## P2O2Te [I4/mmm]
GGA-PBEsol results
density of states within about 0.2 eV of the Fermi level: 0.233 states/eV per atom

## alpha-MoO3 [Pnma]
rev-vdW-DF2 results
theoretical smallest direct gap: 2.632 eV
measured: MoO3 (orthorhombic alpha-MoO3, Pnma): smallest direct gap = 3.2 eV (nanostructure, diffuse reflectance spectroscopy)

## ordered W0.5Mo0.5S2 [P-6m2, no. 187], uniaxially strained by +1% along [11-20]
rev-vdW-DF2 results
volume: 18 Å³/atom

## VPtSi [F-43m, no. 216], using the VNiSi cell parameters
GGA-PBEsol results
net magnetic moment: 0.3 μB/atom

## MgCd2ZnS4 [P3m1, no. 156], ordering with P3m1 symmetry, 10% of pairs unlike
MACE-MPA-0 (machine-learned potential) results
energy relative to the P3m1 order with 40% unlike pairs: -0.173 meV/atom

## MgAg6 [I4/mmm, no. 139], uniaxially strained by -0.5% along [100]
GGA-PBEsol results
volume: 17 Å³/atom

## FeNiB2 [Amm2, no. 38], (001) in-plane biaxial strain of -1.5%
GGA-PBE results
density of states within about 0.2 eV of the Fermi level: 0.337 states/eV per atom
mean Fermi velocity: 3.851 10⁵ m/s
spin polarisation near the Fermi level: 10.41 %
largest spin moment on one atom: 1.344 μB
energy relative to the unstrained cell: 5.478 meV/atom
mean in-plane stress, positive in tension: -7.351 GPa

## BiSbS3, 2D form, in-plane uniaxial ε = -1.5%, ⊥ shortest lattice translation
GGA-PBE results
remark: doubtful
electron affinity: 5.2 eV

## InTe [Fm-3m]
GGA-PBE results
density of states within about 0.2 eV of the Fermi level: 0.507 states/eV per atom
mean Fermi velocity: 9.169 10⁵ m/s

## Sc2Ge2Te5 [P-3m1, no. 164]
HSEsol results
theoretical band gap: 1.0 eV

## ScInGa2O6 [R3, no. 146]
MACE-MPA-0 (machine-learned potential) results
volume: 11 Å³/atom

## Ti3Co3GeSi2 [P-6, no. 174]
GGA-PBE results
density of states within about 0.2 eV of the Fermi level: 0.762 states/eV per atom

## zircon-type gadolinium vanadate, (110) in-plane biaxial strain of -1%
GGA-PBE results
strain normal to the (110) plane: 1.344 %

## SnGe5Si10 [P1], -1.2% uniaxial strain along [010]
GGA-PBEsol results
remark: doubtful: the gap is so narrow that the bands may be inverted
mean electron effective mass: 0.33 m_e

## Ca2WN2 [C2/m]
SevenNet-0 (machine-learned potential) results
volume: 17 Å³/atom

## NbV3O8 [Cmmm, no. 65], +2.25% [001]/[010] shear strain
GGA-PBEsol results
net magnetic moment: 0.3 μB/atom

## brownmillerite Sr2In2O5 [Ima2, no. 46], uniaxial ε_[001] = -3%, ε⊥ = 0
GGA-PBE results
mean distance to the nearest neighbour: 2.168 Å
shortest distance from O to its first shell of neighbours: 2.037 Å
longest distance from O to its first shell of neighbours: 2.128 Å

## Ag5CuSn2 [Pmm2, no. 25], uniaxially strained by +1.5% along [100]
GGA-PBEsol results
lattice constant a: 4.783 Å
lattice constant b: 5.800 Å
lattice constant c: 5.070 Å
density: 9.921 g/cm³
mean distance to the nearest neighbour: 2.857 Å
shortest distance from Ag to its first shell of neighbours: 2.826 Å

## Mg3MnTe4 [P-4m2], +2.25% biaxial strain in the (001) plane, other dimensions held
MACE-MPA-0 (machine-learned potential) results
energy relative to the unstrained cell: 8.043 meV/atom
mean in-plane stress, positive in tension: 1.613 GPa

## InSbPAs [Pmm2], -0.75% biaxial strain in the (010) plane
GGA-PBE results
energy relative to the unstrained cell: 0.457 meV/atom
mean in-plane stress, positive in tension: -0.429 GPa

## CsCl-type AuMg, uniaxial ε_[001] = +3.6%, ε⊥ = 0
EAM (force field) results
remark: without LO-TO splitting
highest zone-center phonon frequency: 244 cm-1

## AlN [P-6m2]
r²SCAN results
remark: doubtful: it includes the strain energy of another functional's geometry
energy relative to the zinc blende structure: 837.0 meV/atom

## GeSi2C3 [P63mc], -2.4% biaxial strain in the (11-20) plane
GGA-PBE results
lattice constant a: 3.099 Å
lattice constant c: 15.08 Å
density: 4.293 g/cm³
mean distance to the nearest neighbour: 1.873 Å
shortest distance from Si to its first shell of neighbours: 1.850 Å
longest distance from Si to its first shell of neighbours: 1.906 Å

## InGa2AlO6 [R3], -4.5% biaxial strain in the (0001) plane
MACE-MPA-0 (machine-learned potential) results
energy relative to the unstrained cell: 57.97 meV/atom
mean in-plane stress, positive in tension: -21.15 GPa

## BaCaSn2O6 [P4/mmm]
GGA-PBEsol results
volume: 14 Å³/atom

## SiGe [P3m1], -1.5% uniaxial strain along [1-100], other dimensions held
Tersoff (force field) results
energy relative to the unstrained cell: 2.527 meV/atom
uniaxial stress, positive in tension: -2.551 GPa

## V2FeAu [P4/mmm, no. 123], at a pressure of 16 GPa
GGA-PBEsol results
remark: doubtful
lattice constant c: 5.329 Å
mean distance to the nearest neighbour: 2.391 Å
longest distance from Fe to its first shell of neighbours: 2.664 Å

## Hf3Se5Te, sheet, +0.8% uniaxial strain along a shortest lattice vector
GGA-PBE results
ionization energy: 5.3 eV

## Al2SeS, sheet
LDA results
remark: without LO-TO splitting
highest zone-center phonon frequency: 485 cm-1

## Mg3CdZn4O8 [Pm, no. 6]
SevenNet-l3i5 (machine-learned potential) results
remark: without LO-TO splitting
highest zone-center phonon frequency: 584 cm-1

## Pt3Ni3GeSi5 [Pm], +2.4% shear strain between [010] and [001]
GGA-PBEsol results
energy relative to the unstrained cell: 2.378 meV/atom
shear stress: 2.451 GPa

## L12 Pt3Ga
AM05 results
remark: doubtful: it includes the strain energy of another functional's geometry
formation energy: -0.5 eV/atom
measured: formation enthalpy = -165 kJ/mol, or -0.428 eV/atom (powder, direct synthesis calorimetry at 1373 K)